First-principles data

With PET-MAD-S 1.6 (machine-learned potential), we obtain for AlBN2 (R3m) (at 5 GPa) a cell volume per atom of 8.0 Å³ per atom.
Calculations on RbMg4P2As (P4/mmm) with PET-OMat-S (machine-learned potential) yield a cell volume per atom of 25.4 Å³ per atom.
With r²SCAN+SOC, we obtain for PdAuZn (I4mm) ((001)-plane biaxial strain: +2.25%) a cell volume per atom of 15.2 Å³ per atom.
Calculations on Cr3Si-type Ti3Pt with DFT (r2SCAN) yield a cell volume per atom of 15.8 Å³ per atom. Experimentally, it has a volume of 15.91 Å³/atom (diffraction).
With DFT (r2SCAN), we obtain for MgV2O6 (C2/m) (at 8 GPa) a cell volume per atom of 10.3 Å³ per atom. As measured, MgV2O6 (C2/m) at ambient pressure has a volume of 11.28 Å³/atom (diffraction).
With vdW-DF3-opt2, we obtain for Pt5Sn (P-1) a cell volume per atom of 16.0 Å³ per atom.
With HISS, we obtain for CuAgCdSnS2Te2 (C2) a cell volume per atom of 27.0 Å³ per atom.
Calculations on Sc3As2S (P-3m1) with TM yield a cell volume per atom of 19.3 Å³ per atom.